First-principles data

4H-tin(IV) sulfide, two-dimensional structure, 3 layers thick
functional: r²SCAN
theoretical band gap: 1.6 eV
lab value: bulk SnS2 (4-layer polytype, P63mc): band gap = 2.22 eV (optical absorption)

tantalum mononitride (TaN), film with its surfaces parallel to the (11-20) planes, ca. 7 Å thick, outermost tantalum exchanged for tungsten
functional: RPBE
theoretical band gap: 0.0 eV

tetragonal GeSi5(100) surface [No. 119], slab thickness 7.8 Å, H-passivated
functional: DFT-LDA
theoretical band gap: 1.1 eV

rhombohedral LiCa3MgB3N6 [No. 166]
functional: GGA-PBEsol
theoretical band gap: 2.1 eV